DFT (PBE) run on PbSi4Ge5 in I-4m2, C substituting for Ge (site 1 of 3), 1 in 25 finished: lattice parameter along the a axis = 4.009 angstrom, lattice parameter c = 28.91 angstrom, mean dopant–neighbour distance over the 4 closest atoms = 2.020 angstrom, volume change per atom = -2.721 %
r²SCAN+rVV10 run on SnGe2Sb2Te6 in Cm, Cu substituting for Ge (site 1 of 2), 1 in 6 finished: lattice parameter along the a axis = 7.317 angstrom, lattice parameter b = 4.222 angstrom, lattice parameter c = 21.79 angstrom, mean dopant–neighbour distance over the 3 closest atoms = 2.546 angstrom, volume change per atom = -0.640 %
DFT (PBE) run on Si5Ge7N16 in P1 finished: lattice parameter along the a axis = 5.862 angstrom, lattice parameter b = 8.069 angstrom, lattice parameter c = 8.092 angstrom
DFT (PBE) run on Nb2Se3 in P2_1/m finished: lattice parameter along the a axis = 6.640 angstrom, lattice parameter b = 3.438 angstrom, lattice parameter c = 9.280 angstrom, D_calc = 6.831 g/cm^3, average distance from each atom to its closest neighbor = 2.588 angstrom, β (conventional cell) = 104.0 deg [expt.: a = 6.503, b = 3.434, c = 9.215 Å (diffraction, on the paper's own axes), density 7.012 g/cm³ (Mo2S3 type, X-ray density, X-ray diffraction)]
DFT (r2SCAN) run on ThRu2B2 in Fddd finished: lattice parameter along the a axis = 6.525 angstrom, lattice parameter b = 9.021 angstrom, lattice parameter c = 10.10 angstrom, D_calc = 10.19 g/cm^3, average distance from each atom to its closest neighbor = 2.240 angstrom, minimum interatomic distance = 2.082 angstrom
DFT (r2SCAN) run on wurtzite magnesium telluride, point defect Sb_Te, on 1 of 18 sublattice sites finished: lattice parameter along the a axis = 4.562 angstrom, lattice parameter c = 7.505 angstrom, mean dopant–neighbour distance over the 4 closest atoms = 2.820 angstrom, volume change per atom = 0.250 %
DFT (r2SCAN) run on ordered Sn0.5Si0.5O2 in P2_1, point defect Ga_Sn, on 1 of 4 sublattice sites finished: lattice parameter along the a axis = 5.247 angstrom, lattice parameter b = 4.590 angstrom, lattice parameter c = 7.475 angstrom, mean dopant–neighbour distance over the 5 closest atoms = 2.086 angstrom, volume change per atom = 3.005 %
DFT (PBE) run on Na3Cl2I in P-3m1, point defect Se_I, on 1 of 4 sublattice sites finished: lattice parameter along the a axis = 4.138 angstrom, lattice parameter c = 10.49 angstrom, mean dopant–neighbour distance over the 6 closest atoms = 3.043 angstrom, volume change per atom = -2.877 %